Simulation summary

Task: estimate the DD-r2SCANH with spin-orbit coupling result for Au2O3 [Fdd2, #43].
Answer: calculated bandgap energy 2.33 eV

Q: What does DFT-r2SCAN give for C15 HfCo2?
A: The rigidity modulus is 90 GPa and the modulus of elasticity in tension is 233 GPa.

Q: What does DFT-r2SCAN give for Ho4PtCu3 [Im-3m, #229]?
A: The cell volume per atom is 20.1 A^3/atom.

In the lab, PtS (P42/mmc) shows a volume of 18.36 Å³/atom (diffraction).
Q: What does optB86b-vdW give for PtS [R-3m, #166]?
A: The cell volume per atom is 17.8 A^3/atom.

Task: estimate the DFT-HSE06 result for Sr3La4O9 [Cc, #9].
Answer: calculated bandgap energy 5.34 eV

Q: What does HSE06 with independent particles, at long wavelengths give for kesterite-type Cu2ZnSiTe4?
A: The long-wavelength birefringence in the independent-particle approximation with HSE06 bands is 0.006 and the long-wavelength refractive index (HSE06-IPA) is 2.96.

Q: What does DFT-r2SCAN give for SrTi(BO3)2 [R-3]?
A: The κL along a at 300 K (BTE, r2SCAN) is 6.58 W m-1 K-1, the κph(300 K) parallel to b from the Peierls–Boltzmann equation at the r²SCAN level is 6.58 W m-1 K-1, the phonon thermal conductivity along the c axis at 300 K from r2SCAN Boltzmann transport calculations is 3.41 W m-1 K-1, the κ-weighted median phonon MFP (r2SCAN, BTE, 300 K) is 19.9 nm, the isotope-pure κph at T = 300 K, averaged over directions (BTE, r2SCAN) is 5.58 W m-1 K-1 and the four-phonon contribution to the total scattering rate of heat-carrying phonons at 300 K (BTE, r2SCAN) is 7.3 %.

Q: What does DFT-r2SCAN give for W2AlSi3 [P4mm]?
A: The rigidity modulus is 158 GPa and the modulus of elasticity in tension is 381 GPa.

Task: estimate the derived from Berry phases for the Born charges (r2SCAN+U) result for Bi17W3O34 [P1, #1].
Answer: maximum principal-axis Born charge Z* for W 8.39 e

Q: What does DFT-PBEsol give for Sc5S7 [C2/m, #12] (wavelength: 633, thickness: 10)?
A: The CIE b* is -9, the CIELAB chroma is 9, the solar absorptance of a flat surface is 70 %, the visible light transmittance of a film 10 nm thick is 61 %, the width of the energy window where the principal components of Re ε differ in sign is 0.47 eV and the ΔR between polarizations at 633 nm is 5 points.

Q: What does DFT-r2SCAN give for LiScSeS [P3m1, #156]?
A: The net magnetization is 0.00 μB/atom.

Task: estimate the DFT-r2SCAN result for Ag8In [I4/mmm, #139].
Answer: calculated bandgap energy 0.00 eV